Computed values

compound, symmetry, theory, volume [Å^3/atom], lab value
Li2BaSrGa2N4, "P2_1/c, No. 14", r2SCAN+rVV10, 13.9, -
Cs2Pd3Se4, "Fmmm, No. 69", DFT (r2SCAN), 29.6, -
Sc2Hf3ZrC4N2, Pmma, DFT (r2SCAN), 12.3, -
Os7Si8, "R3, No. 146", DFT (r2SCAN), 13.7, -
CdS, "P6_3/mmc, No. 194", r2SCAN+rVV10, 23.8, CdS (F-43m): volume 24.81 Å³/atom (diffraction)
Li7TlAg32F40, "P1, No. 1", DFT (r2SCAN), 13.2, -
CsNaSnSi5As4P2, "P2_1/m, No. 11", DFT (r2SCAN), 28.1, -
Na3InGa2O6, "C2/m, No. 12", r2SCAN+rVV10, 10.8, -
W2Be3Si, Cmcm, DFT (r2SCAN), 10.9, -
SrSn3O4, "P-62c, No. 190", hybrid DFT (HSE06), 18.2, -
Ca5V3O13, P-6, r2SCAN+rVV10, 13.8, -
LiCaZnAlO4, "I-4, No. 82", hybrid DFT (HSE06), 11.4, -
Sc8C3O5, P4132, DFT (r2SCAN), 11.7, -
Y9Al, "Cmmm, No. 65", DFT (r2SCAN), 31.5, -
Ni3Sn2Si2, P21/m, DFT (r2SCAN), 15.6, -
TiNiCuSn, F-43m, DFT (r2SCAN), 14.4, -